Simulation summary

Compound & Symmetry & System & Theory & Remark & Result & expt. \\
\hline
triclinic SnSi2GeO8 & P1 & - & rigid-ion Morse (force field) & - & shear modulus (Hill average) 18.64 GPa; Young's modulus (Hill average) 16.38 GPa; highest zone-centre vibration of the computed cell 1062 cm⁻¹; Poisson's ratio (Hill average) -0.561; longitudinal speed of sound in a polycrystal 2.965 km/s; transverse speed of sound in a polycrystal 2.445 km/s & - \\
NiCu6 & C2/m & (100) surface, 8.4 Å film & MEAM (force field) & - & surface energy 1.37 J/m² & - \\
face-centered cubic metallic rhodium & - & (001) face, 9.5 Å thick & GGA-PBE & - & work function 5.11 eV & Rh (fcc, Fm-3m): work function = 4.9 eV \\
cubic ordered Mg0.25Zn0.75O & Pm-3m & neutral Mg_Zn center, 32-atom supercell & GGA-PBE & - & calculated widest gap near the Fermi level 1.197 eV; calculated gap between filled and empty levels 1.197 eV & Mg0.25Zn0.75O (alloy, P63mc): band gap = 3.83 eV (film, optical absorption) \\
rhombohedral In2GaAlAs4 & R3m & - & r²SCAN & - & lattice constant a 4.164 Å; lattice constant c 40.89 Å & - \\
B2 CoFe & Pm-3m & - & GGA-PBEsol & - & largest spin moment on one atom 2.757 μB & ordered moment = 3 μB (B2, for Fe, ordered alloy, approximate value, polarised neutron diffraction) \\
trigonal GaAlAsSb & P3m1 & (11-20) face, 8.4 Å thick & HSE & - & calculated smallest direct gap 1.908 eV & - \\
tetragonal Pt2Cu2Te3S & I4/mmm & - & r²SCAN & - & volume 19.6 Å³ per atom & - \\
monoclinic InSbY3Al3N8 & Pm & - & GGA-PBE & - & calculated band gap 1.43 eV & - \\
body-centered tetragonal indium & - & (001) face, 4.6 Å thick & GGA-PBEsol & doubtful & density of states within about 0.2 eV of the Fermi level 0.810 states/eV per atom & - \\
trigonal Cd2AsBr & P3m1 & (11-20) face, 9.0 Å thick & HSE & - & calculated smallest direct gap 1.519 eV & - \\
orthorhombic GeSi4C & Imm2 & - & DFT-LDA & - & lattice constant a 3.562 Å; lattice constant b 3.627 Å; lattice constant c 15.46 Å; density 3.275 g/cm³; mean distance to the nearest neighbour 2.164 Å; shortest distance between two atoms 2.014 Å & - \\
tetragonal RuCoSi2 & P4/mmm & (110) face, 6.1 Å thick & GGA-PBEsol & - & density of states within about 0.2 eV of the Fermi level 0.407 states/eV per atom & - \\
cubic Li3Mg & Fm-3m & - & GGA-PBEsol & - & bulk modulus 19 GPa & - \\
monoclinic VReSi4 & C2/m & (100) face, 11.5 Å thick & GGA-PBE & - & work function 4.37 eV & - \\
C54-titanium disilicide & - & - & PET-MAD-S 1.6 (machine-learned potential) & - & volume 13.9 Å³ per atom & volume = 14.14 Å³/atom (diffraction) \\